Calculated properties

crystal & symmetry & case & experiment & theory & result \\
\hline
monoclinic yttrium scandium aluminum nitride YScAl2N4 & C2/m & (010) plane strained biaxially by +2.4% & - & r2SCAN meta-GGA & computed lowest direct band-gap energy E_dir 1.812 eV \\
CaGe3S4 & Pm & +2.4% biaxial strain in the (010) plane & - & HSE06 hybrid DFT & computed lowest direct band-gap energy E_dir 1.179 eV \\
CdZnTe2 & Pmm2 & - & - & HSE06 hybrid DFT & computed lowest direct band-gap energy E_dir 1.732 eV \\
triclinic ordered CaAs0.5P3.5 & P1 & - & - & SOGGA11-X & computed lowest direct band-gap energy E_dir 3.210 eV \\
InGa3Al4P8 & R3m & - & - & HSE06 hybrid DFT & computed lowest direct band-gap energy E_dir 2.282 eV; hole effective mass (harmonic mean over directions) 0.395 m₀ \\
tetragonal ordered In0.4Ga0.4Al0.2As & I-4m2 & - & - & HSE06 hybrid DFT & computed lowest direct band-gap energy E_dir 1.092 eV; hole effective mass (harmonic mean over directions) 0.140 m₀ \\
trigonal CsRbLiAlH6 & P3m1 & - & - & HSE06 hybrid DFT & computed lowest direct band-gap energy E_dir 3.715 eV \\
trigonal AgAlO2 (silver aluminate) & P3m1 & - & - & HSE03 & computed lowest direct band-gap energy E_dir 3.159 eV \\
CsClF6 & R-3m & +1% uniaxial strain along [11-20] & - & HSE06 hybrid DFT & computed lowest direct band-gap energy E_dir 4.745 eV \\
brownmillerite barium indate & - & +2.4% [100] uniaxial strain, lateral dimensions fixed & Ba2In2O5 (Ima2): optical gap = 2.94 eV (at an unstated temperature, by diffuse reflectance spectroscopy, on a polycrystal) & HSE06 hybrid DFT & computed lowest direct band-gap energy E_dir 2.084 eV \\
monoclinic magnesium vanadium oxide Mg3VO4 & P2/c & (100) plane strained biaxially by -1.2% & - & r2SCAN meta-GGA & computed lowest direct band-gap energy E_dir 2.344 eV \\
monoclinic ordered ZnS0.25Se0.75 & Cm & (001) plane strained biaxially by -0.5% & - & TASK & computed lowest direct band-gap energy E_dir 2.993 eV \\